First-principles data

Compound; Space group; Case; Theory; Remark; Highest-frequency Γ mode without LO–TO splitting [cm⁻¹]; expt.
FePtPd2Ni4; Pmm2; -; PET-OMat-S (machine-learned potential); without LO-TO splitting; 263; -
YAlO3 (yttrium monoaluminate); No. 74; -; MACE-MPA-0 (machine-learned potential); without LO-TO splitting; 743; -
AlN; Fm-3m; -; MACE-MPA-0 (machine-learned potential); without LO-TO splitting; 412; AlN (F-43m): highest zone-centre phonon 646 cm⁻¹ (film, infrared spectroscopic ellipsometry)
LaCuOSe (lanthanum copper oxyselenide); No. 129; -; DFT (PBE); without LO-TO splitting; 423; -
Pb3Sn3STe5; Pmmm; -; DFT (PBE); without LO-TO splitting; 143; -
InBN2; P3m1; -; PET-MAD-S 1.6 (machine-learned potential); without LO-TO splitting; 1158; -
Ga3AlN4; No. 65; with the lattice vectors of Sc3AlN4; DFT (PBE); without LO-TO splitting; 517; -
ScGaO3; No. 155; +1.2% equibiaxial strain in (0001); SevenNet-l3i5 (machine-learned potential); without LO-TO splitting; 616; -